Na2NbO3F (I4mm)
functional: vdW-DF3-opt1
average volume per atom: 13.2 Å3/atom

LaPdIn2Si (Imm2)
functional: PBEsol
average volume per atom: 21.5 Å3/atom

Ba2OsBiO6 (R-3), at 3 GPa
functional: r2SCAN
remark: not the ground state
largest local magnetic moment (spin contribution): 1.616 μB

cubic PbSe2 (lead diselenide) (Pa-3)
functional: r2SCAN
unit-cell edge length a: 7.228 Å
mass density: 6.424 g/cm³
⟨d_NN⟩: 2.608 Å

MnPd2O6 (P-31m)
functional: B3LYP
net magnetic moment μ: 0.33 μB per atom

TiRu5Si4 (P4/mmm)
functional: PBEsol
softest optical mode frequency at q = 0 (negative if unstable): 64.06 1/cm

monoclinic MgAgInTe3 (Cm), in the unit cell of MgAgGaTe3
functional: PBEsol
remark: without LO-TO splitting
maximum zone-center phonon frequency (no LO-TO splitting): 283 1/cm

VW2MoSi8 (Pmmm)
functional: LDA
near-Fermi-level density of states (DOS, window half-width ≈ 0.4 eV): 0.259 states/eV per atom

tetragonal Ca2LaY (P4mm)
functional: PET-OMat-S (machine-learned potential)
modulus of rigidity (Hill average): 10.68 GPa
E_VRH: 27.56 GPa
elastic stiffness constant C11: 42.57 GPa
elastic stiffness constant C12: 8.00 GPa
elastic stiffness constant C13: 17.86 GPa
elastic stiffness constant C33: 25.81 GPa

HfZr2TiO8 (Pm)
functional: r2SCAN
unit-cell edge length a: 6.357 Å
b-axis lattice constant: 3.959 Å
cell parameter along the c axis: 9.488 Å
mass density: 3.733 g/cm³
⟨d_NN⟩: 1.936 Å
cell angle beta (conventional cell): 90.07 deg

hexagonal InS (indium monosulfide) (P63/mmc)
functional: PET-OMat-S+D3(BJ) (machine-learned potential)
average volume per atom: 25.9 Å3/atom
measured: InS (Pnnm): volume = 23.29 Å³/atom (diffraction)

rhombohedral Ta2V3Co (R-3m)
functional: r2SCAN
softest optical mode frequency at q = 0 (negative if unstable): 136.2 1/cm